Calculated properties

When 2H-tin(IV) sulfide (P-3m1, trigonal) (+1.6% biaxial strain in (10-10), no Poisson relaxation) is calculated with BEEF-vdW (remark: without LO-TO splitting), the highest Γ-point phonon frequency is 324 cm⁻¹. Measurements on unstrained SnS2 (P-3m1) find a highest zone-centre phonon of 339 cm⁻¹ (single crystal, room-temperature far-infrared reflectivity). When Y2Ni2Te (P-6m2, hexagonal) (+1% (0001) biaxial strain) is calculated with SevenNet-0 (machine-learned potential) (remark: without LO-TO splitting), the highest Γ-point phonon frequency is 159 cm⁻¹. When Mn5Ge (Cmmm, orthorhombic) is calculated with GGA-PBEsol (remark: doubtful; without LO-TO splitting), the highest Γ-point phonon frequency is 311 cm⁻¹. We ran GGA-PBEsol on RhSn2 (I4/mcm, tetragonal) (+1% (001) biaxial strain) (remark: without LO-TO splitting) and found that its highest Γ-point phonon frequency is 235 cm⁻¹. We ran GGA-PBEsol on Sc6AlGaSi4 (C2/m) (-1.6% biaxial strain in the (001) plane) (remark: without LO-TO splitting) and found that its highest Γ-point phonon frequency is 413 cm⁻¹. We ran DFT-LDA on CdBe3S3Se (Pmm2, orthorhombic) (under uniaxial strain of +3% in the [100] direction, other dimensions fixed) (remark: without LO-TO splitting) and found that its highest Γ-point phonon frequency is 601 cm⁻¹. When Tl2ZrCl4IBr (Cm, monoclinic) (+4.5% biaxial strain in (001), no Poisson relaxation) is calculated with GGA-PBEsol (remark: without LO-TO splitting), the highest Γ-point phonon frequency is 294 cm⁻¹. We ran GGA-PBEsol on BaTiP2S8 (P-3, trigonal) (+3% (0001) biaxial strain) (remark: without LO-TO splitting) and found that its highest Γ-point phonon frequency is 596 cm⁻¹. When alpha-quartz germanium oxide (P3121, trigonal) (+0.8% uniaxial deformation along [1-100]) is calculated with GGA-PBEsol (remark: without LO-TO splitting), the highest Γ-point phonon frequency is 904 cm⁻¹. Experimentally, unstrained GeO2 (P3121) has a highest zone-centre phonon of 960 cm⁻¹ (Raman). We ran HSE on MgInZr8Cu2 (I4/mmm, tetragonal) (remark: without LO-TO splitting) and found that its highest Γ-point phonon frequency is 258 cm⁻¹. When Cs2TiF4Cl2 (C2/m, monoclinic) (P = 2 GPa) is calculated with r²SCAN (remark: without LO-TO splitting), the highest Γ-point phonon frequency is 590 cm⁻¹. We ran PET-MAD-S 1.6+D3(BJ) (machine-learned potential) on Cs3K2AuSb2 (R-3m, rhombohedral) (remark: without LO-TO splitting) and found that its highest Γ-point phonon frequency is 169 cm⁻¹. When SrCaGe2TeS3 (Pm, monoclinic) is calculated with GGA-PBEsol (remark: without LO-TO splitting), the highest Γ-point phonon frequency is 267 cm⁻¹. We ran DFT-LDA on Zr5Zn (P4/mmm, tetragonal) (remark: without LO-TO splitting) and found that its highest Γ-point phonon frequency is 207 cm⁻¹. We ran r²SCAN on yttrium sesquiselenide (C2/c, monoclinic) (remark: without LO-TO splitting) and found that its highest Γ-point phonon frequency is 230 cm⁻¹. We ran PET-OMat-S (machine-learned potential) on Sc5Ni3 (P4/mmm, tetragonal) (remark: without LO-TO splitting) and found that its highest Γ-point phonon frequency is 249 cm⁻¹. When stannite Cu2HgSnSe4 (+1% uniaxial deformation along [110]) is calculated with GGA-PBEsol (remark: without LO-TO splitting), the highest Γ-point phonon frequency is 223 cm⁻¹. We ran GGA-PBEsol on Cd4SSe3 (Pm) (+1.6% biaxial strain in the (001) plane) (remark: without LO-TO splitting) and found that its highest Γ-point phonon frequency is 257 cm⁻¹. When Ca2BiIO6 (R3, rhombohedral) is calculated with r²SCAN (remark: without LO-TO splitting), the highest Γ-point phonon frequency is 655 cm⁻¹. When TiNiCuAl (F-43m, cubic) (P = 12 GPa) is calculated with PET-OMAD-S (machine-learned potential) (remark: without LO-TO splitting), the highest Γ-point phonon frequency is 344 cm⁻¹. When YZrSb2 (R-3m, rhombohedral) is calculated with optB88-vdW (remark: without LO-TO splitting), the highest Γ-point phonon frequency is 190 cm⁻¹. We ran r²SCAN on Sr2PtPd (Fm-3m, cubic) (remark: without LO-TO splitting) and found that its highest Γ-point phonon frequency is 142 cm⁻¹. When SnGe5C2 (R3m, rhombohedral) is calculated with GFN1-xTB (tight binding) (remark: without LO-TO splitting), the highest Γ-point phonon frequency is 942 cm⁻¹. When cubic BaNbO3 (P = 5 GPa) is calculated with GGA-PBEsol (remark: without LO-TO splitting), the highest Γ-point phonon frequency is 574 cm⁻¹. We ran GGA-PBEsol on RhCu2Al (P4mm, tetragonal) (remark: without LO-TO splitting) and found that its highest Γ-point phonon frequency is 329 cm⁻¹. We ran r²SCAN on CdHOBr (P63mc) (+3% biaxial strain in the (0001) plane) (remark: without LO-TO splitting) and found that its highest Γ-point phonon frequency is 3711 cm⁻¹. We ran GGA-PBEsol on LiLuNiSn (F-43m, cubic) (remark: without LO-TO splitting) and found that its highest Γ-point phonon frequency is 386 cm⁻¹. When Ir4Mg4AlB (C2/m) is calculated with r²SCAN (remark: without LO-TO splitting), the highest Γ-point phonon frequency is 708 cm⁻¹. When Rb2NaInF6 (I4/m) is calculated with SevenNet-l3i5 (machine-learned potential) (remark: without LO-TO splitting), the highest Γ-point phonon frequency is 473 cm⁻¹. When TiTaCo2Si2 (Amm2, orthorhombic) is calculated with HSE (remark: without LO-TO splitting), the highest Γ-point phonon frequency is 456 cm⁻¹. We ran rev-vdW-DF2 on HfTaIn4 (P4/mmm, tetragonal) (remark: without LO-TO splitting) and found that its highest Γ-point phonon frequency is 165 cm⁻¹. When Zr2P2TeSe (Imm2, orthorhombic) is calculated with GGA-PBEsol (remark: without LO-TO splitting), the highest Γ-point phonon frequency is 324 cm⁻¹.